Computed values

At the PBE+D3(BJ) level, β-InSe [P63/mmc] (+1.6% biaxial strain in the (0001) plane, other dimensions held) shows an average nearest-neighbor distance of 2.678 Å, a shortest Se–X distance (X in the first shell) of 2.678 Å and a longest Se bond length in the first coordination shell of 2.678 Å.
According to r2SCAN meta-GGA, tetragonal WB has an average DOS within approximately ±0.2 eV of the Fermi level of 0.280 states/eV per atom.
According to PW91, a sheet of PtSe2 (on the lattice of PtS2) has an electron affinity χ of 4.34 eV.
According to DFT (PBE), CoFe [Cmmm] has an electronic DOS g(EF) of 0.837 states/eV per atom, a ⟨vF⟩ of 3.765 10⁵ m/s, a spin polarization around the Fermi energy of -62.06 %, a maximum spin magnetic moment on a single atom of 2.618 μB and an E − E(Imma) of 25.43 meV atom⁻¹. In the lab, CoFe (CuZn type, Pm-3m) shows an ordered moment of 3 μB (for Fe, ordered state).
At the DFT (PBEsol) level, ordered Mg₀.₅Zn₀.₅Te [R3m] shows a ρ of 4.675 g/cm^3, an average nearest-neighbor distance of 2.671 Å, a length of lattice vector a of 4.407 Å, a cell parameter along the c axis of 21.85 Å and a mean bond length between the Te site and its 4 nearest neighbours of 2.711 Å.
At the rigid-ion Morse (force field) level, cubic perovskite BaZrO₃ (started as P4mm) shows an average volume per atom of 14.8 Å³ per atom. In the lab, BaZrO3 (Pm-3m) shows a volume of 14.73 Å³/atom (diffraction).
At the DFT (PBE) level, NaCl-type SnAs shows an average DOS within approximately ±0.2 eV of the Fermi level of 0.337 states/eV per atom and a ⟨vF⟩ of 14.24 10⁵ m/s.
At the r2SCAN meta-GGA level, Hf₂NbO₆ [P3̄m1] (+3% biaxial strain in the (0001) plane) shows an average volume per atom of 10.7 Å³ per atom.